Computed values

crystal  symmetry  case  experiment  theory  remark  result
Hf<sub>2</sub>Ti<sub>3</sub>B<sub>2</sub>C<sub>3</sub>  Cm, #8  -  -  LDA  -  D(E) averaged from about 0.2 eV below to about 0.2 eV above E<sub>F</sub> 0.307 states/eV per atom
Ga<sub>3</sub>PAsBi  Imm2, #44  -  -  MACE-MPA-0 (machine-learned potential)  -  heat of formation -0.21 eV atom⁻¹
Pb<sub>3</sub>Sc<sub>2</sub>O<sub>5</sub>F<sub>2</sub>  I4/mmm, #139  -  -  PBE  -  computed min. direct gap 2.428 eV
CoPd<sub>3</sub>  P4/mmm, #123  external pressure of 16 GPa  CoPd3 (phase not stated) at ambient pressure: saturation moment per atom 0.85 μB (extrapolated to 0 K and infinite field, magnetic induction)  PBEsol  -  net magnetic moment μ 0.71 μB per atom
CsCuFeF<sub>6</sub>  C2/c, #15  -  -  r2SCAN  -  largest local magnetic moment (spin contribution) 4.240 Bohr magnetons
GaBP<sub>2</sub>  P3m1, #156  -  -  PBEsol  doubtful: the gap is so narrow that the bands may be inverted  electron band mass 0.31 mₑ
Ba2PrSbO6  Fm-3m  +2.4% biaxial strain in the (110) plane  -  PBEsol  -  computed band gap 0.00 eV
beta-SiBr<sub>4</sub>  -  external pressure of 1.5 GPa  SiBr4 (P21/c) at ambient pressure: volume 33.91 Å³/atom (147 K, diffraction)  r²SCAN+D3(BJ)  -  cell volume per atom 29.4 Å3/atom
Pb<sub>2</sub>ZrTiO<sub>6</sub>  I4/m, #87  -  -  PBE+U  -  cell volume per atom 13.5 Å3/atom
FeCo<sub>2</sub>S<sub>4</sub>  Fd-3m, #227  -  -  MACE-MPA-0 (machine-learned potential)  -  polycrystalline shear modulus in the Voigt-Reuss-Hill approximation 64.19 GPa; VRH Young's modulus 168.8 GPa; single-crystal elastic constant C11 258.3 GPa; single-crystal elastic constant C12 98.78 GPa; single-crystal elastic constant C44 55.49 GPa; ν<sub>H</sub> 0.315
MgZnO2  P3m1  -  -  LAK  -  cell volume per atom 12.1 Å3/atom
HfRuN<sub>2</sub>  P-3m1, #164  -  -  PET-OMat-S (machine-learned potential)  -  polycrystalline shear modulus in the Voigt-Reuss-Hill approximation 82.42 GPa; VRH Young's modulus 221.2 GPa; single-crystal elastic constant C11 275.4 GPa; single-crystal elastic constant C12 161.2 GPa; single-crystal elastic constant C13 221.1 GPa; single-crystal elastic constant C33 480.2 GPa
Na<sub>6</sub>BiAs  P4/mmm, #123  -  -  LDA  -  compression modulus 26 GPa
alpha-quartz SiO<sub>2</sub>  -  external pressure of 1.5 GPa  -  GLLB-SC  doubtful  hole effective mass (harmonic mean over directions) 3.296 mₑ
TbCr<sub>2</sub>Fe<sub>10</sub>  Immm, #71  -  -  PBE  -  lattice parameter a 4.661 angstrom; b 8.354 angstrom; lattice parameter c 8.442 angstrom
La<sub>2</sub>ScAlO<sub>6</sub>  P4/mmm, #123  -  -  LAK  -  cell volume per atom 12.4 Å3/atom